chalcopyrite BeSiN2 (I-42d), +2.4% uniaxial strain along [001] by PBE+D3(BJ) -> theoretical Eg (direct) 3.733 eV
GeS (R3m) by GW (G0W0@PBE) -> theoretical Eg (direct) 0.643 eV [experiment: GeS (Pnma): smallest direct gap 1.6 eV (single crystal, room-temperature absorption)]
BAlAsBi (P3m1) by PBE0 -> theoretical Eg (direct) 1.170 eV
anatase HfO2 by GW (G0W0@PBE) -> theoretical Eg (direct) 6.636 eV [experiment: HfO2 (monoclinic, P21/c): smallest direct gap 5.61 eV (powder, 300 K, diffuse reflectance)]
quartz-type GaAsO4 by HSE06@PBE -> theoretical Eg (direct) 5.105 eV
ZnSnO2 (P4mm) by HSE06@PBE -> theoretical Eg (direct) 2.528 eV
KBBF (KBe2BO3F2) (R32), -2.25% biaxial strain in the (0001) plane by GW (G0W0@PBE) -> theoretical Eg (direct) 8.903 eV [experiment: unstrained KBe2BO3F2 (R32): optical gap 8.45 eV (UV absorption edge)]
CdZn2S3 (Cmc21) by HSE06@PBE -> theoretical Eg (direct) 2.842 eV
alpha-quartz SiO2 (P3221) by GW (G0W0@PBEsol) -> theoretical Eg (direct) 9.207 eV [experiment: SiO2 (P42/mnm): optical gap 8.75 eV (single crystal, 290 K, optical absorption threshold)]
SnZnCs6Te6 (Cm) by r²SCAN -> theoretical Eg (direct) 1.445 eV
Ti2Pb3O7 (I4/mmm) by HSE03 -> theoretical Eg (direct) 2.891 eV
Al5Y2BN8 (P3m1), under an applied pressure of 9 GPa by HSE -> theoretical Eg (direct) 3.510 eV
HfSnSeS3, sheet, +1.6% uniaxial strain in its plane, at right angles to a shortest lattice vector by HSE -> theoretical Eg (direct) 0.994 eV
GaVO4 (Cmmm), at 15 GPa by GW (G0W0@PBE) -> theoretical Eg (direct) 1.558 eV
calcite CaCO3 (R-3c), under biaxial strain of -0.8% in the (0001) plane by HSE06@PBE -> theoretical Eg (direct) 7.378 eV
InP by PBE0 -> theoretical Eg (direct) 1.906 eV [experiment: band gap 1.35 eV (cubic (-43m))]
PtSnSe4, two-dimensional crystal, biaxial strain ε∥ = +2% by optB88-vdW -> theoretical Eg (direct) 1.177 eV
ZnMgO2 (Cm), under an applied pressure of 4 GPa by HSE06@PBE -> theoretical Eg (direct) 3.828 eV [experiment: ZnMgO2 (alloy, P63mc): band gap 4.5 eV (film)]
AlGe2TaO6 (Fm-3m), under an applied pressure of 2 GPa by PBE0@PBE -> theoretical Eg (direct) 3.809 eV
Ti3HfO8 (Cm), under biaxial strain of -0.5% in the (100) plane by PW91 -> theoretical Eg (direct) 2.911 eV
K4Cl3Br (Pmmm), under biaxial strain of +2.4% in the (010) plane by HSE06@PBE -> theoretical Eg (direct) 5.983 eV
SnSiO4 (C2), +2.4% biaxial strain in the (010) plane, other dimensions held by HSE06@PBE -> theoretical Eg (direct) 4.030 eV
GaSbO4 (P3121) by PBE0@PBE -> theoretical Eg (direct) 4.644 eV
TiSiN2O (Cc), (010) in-plane biaxial strain of +2.4%, no out-of-plane cell relaxation by DFT-LDA -> theoretical Eg (direct) 2.215 eV
MgZnSn2O6 (R3), -2.4% biaxial strain in the (0001) plane by HSE06@PBE -> theoretical Eg (direct) 4.073 eV
SnSb2S2Te2, two-dimensional crystal, biaxial strain ε∥ = +1% by revPBE -> theoretical Eg (direct) 0.436 eV
RuOS (Pmn21) by GW (G0W0@PBE) -> theoretical Eg (direct) 2.075 eV
GaTe, two-dimensional crystal, in-plane uniaxial ε = +2%, ⊥ shortest lattice translation by HSE -> theoretical Eg (direct) 2.564 eV
AlBiO3 (R3m) by PBE+D3(BJ) -> theoretical Eg (direct) 2.906 eV
Zn2CdMgS4 (Pm), under biaxial strain of -1.5% in the (001) plane by HSE06@PBE -> theoretical Eg (direct) 2.929 eV
double perovskite InAgCs2F6 (Fm-3m) by HSE06@PBE -> theoretical Eg (direct) 3.973 eV
RbKFBr (Pmmm), under an applied pressure of 3 GPa by DFT-LDA -> theoretical Eg (direct) 4.743 eV